compound, symmetry, case, theory, remark, result, experiment
HoMnIn4, Pmma, -, PBE, -, a 8.644 Å; lattice parameter b 4.288 Å; cell parameter along the c axis 7.481 Å, -
Mn5B2Si, I4/mcm, -, vdW-DF, -, "near-Fermi-level density of states (DOS, window half-width ≈ 0.4 eV) 0.804 states/eV per atom; spin polarization around the Fermi energy 28.80 %; largest local spin magnetic moment μ_spin 1.763 μB", -
WS3, P4/mbm, -, PBEsol, -, cell volume per atom 32 Å³ per atom, -
Pb3CdSSe3, R3m, (0001) in-plane biaxial strain of +2%, PBEsol, -, a 4.286 Å; cell parameter along the c axis 40.05 Å; density 7.841 g/cc; ⟨dNN⟩ 2.949 Å; minimum distance from Cd to its nearest neighbors 2.872 Å; distance from cadmium to the furthest atom in its first coordination sphere 2.873 Å, -
CdHgNi4O8, I-4m2, -, PBE, -, "near-Fermi-level density of states (DOS, window half-width ≈ 0.4 eV) 0.484 states/eV per atom; spin polarization around the Fermi energy 69.67 %; largest local spin magnetic moment μ_spin 0.739 μB", -
ordered Zr0.25Ti0.75O2, Immm, (001) in-plane biaxial strain of +2%, r2SCAN, -, hole conductivity effective mass (directional harmonic mean) 2.109 m_e; elastic strain energy 15.87 meV atom⁻¹; average in-plane stress (tensile positive) 11.43 GPa, -
VRuO4, Cmmm, -2.4% uniaxial strain along [001], vdW-DF-cx, -, density of states at the Fermi level 0.541 states/eV per atom; elastic strain energy 4.354 meV atom⁻¹; uniaxial normal stress (compression negative) -6.625 GPa, -
Al2TaVO8, P2, -, PBEsol, -, electron band mass 2.86 m_e, -
InGa4AlP6, Cm, -, PBEsol, -, a 20.23 Å; lattice parameter b 3.885 Å; cell parameter along the c axis 6.403 Å; density 4.003 g/cc; ⟨dNN⟩ 2.366 Å; lattice angle β of the conventional cell 90.00 °, -
PbF2, Fm-3m, "+3% biaxial strain in the (111) plane, other dimensions held", PBEsol, -, ⟨dNN⟩ 2.567 Å; minimum distance from F to its nearest neighbors 2.567 Å; distance from fluorine to the furthest atom in its first coordination sphere 2.614 Å, -
hcp Co, -, +2% axial strain in the [0001] direction, LDA, -, net magnetic moment μ 1.5 μ_B/atom, unstrained Co (P63/mmc): saturation moment per atom 1.72 μB (from saturation magnetisation)
B2 AlNi, -, (111) in-plane biaxial strain of +3%, PBE, -, lowest Γ-point phonon frequency excluding acoustic modes (imaginary reported as negative) 242.5 1/cm, -
La3Ti2N3O4, I-4m2, -, PBE, -, a 3.946 Å; cell parameter along the c axis 20.78 Å; density 6.346 g/cc; ⟨dNN⟩ 2.156 Å, -
B1 ZnO, -, (001) in-plane biaxial strain of -0.5%, WC, doubtful: it includes the strain energy of another functional's geometry, elastic strain energy 0.074 meV atom⁻¹, -
HfV5N6, P-6m2, -, r2SCAN, -, cell volume per atom 9 Å³ per atom, -
CoNi3B2, C2, "biaxially strained by -3.6% in the (100) plane, cell otherwise fixed", PBE, -, net magnetic moment μ 0.0 μ_B/atom, -
Ba2FeNbO6, P4/mmm, "P4/mmm-type order, 67% pairs of dissimilar atoms", PBEsol, -, net magnetic moment μ 0.4 μ_B/atom, -
YIn2GaO6, R3, -, r2SCAN, -, cell volume per atom 12 Å³ per atom, -
RuIrSi2, P21, -, PBEsol, -, theoretical energy gap 0.0 eV, -
wurtzite Si0.5Ge0.5, P63mc, (0001) in-plane biaxial strain of +3%, rSCAN, -, elastic strain energy 24.41 meV atom⁻¹; average in-plane stress (tensile positive) 5.771 GPa, -
FePtNi, P3m1, -, PBE, -, net magnetic moment μ 1.2 μ_B/atom, -
Rb2Ni3S4, Fmmm, -, PBEsol, -, density 4.062 g/cc; ⟨dNN⟩ 2.445 Å; a 5.811 Å; lattice parameter b 9.864 Å; cell parameter along the c axis 13.56 Å; mean distance between the nickel site and the 4 closest atoms 2.187 Å, "a = 9.926, b = 13.649, c = 5.875 Å (powder X-ray diffraction, on the paper's own axes)"
HgTe, P3221, -, GW (G0W0 from LDA), -, theoretical energy gap 0.7 eV, "HgTe (zincblende, F-43m): band gap 0.0 eV (298 K, zero-gap, direct)"
chalcopyrite CdGeAs2, I-42d, (001) in-plane biaxial strain of +1.5%, r2SCAN, without LO-TO splitting, ω_max(Γ) 259 1/cm, "CdGeAs2 (I-42d): highest zone-centre phonon 274 cm⁻¹ (at room temperature, by Raman scattering, on a slice of an ingot)"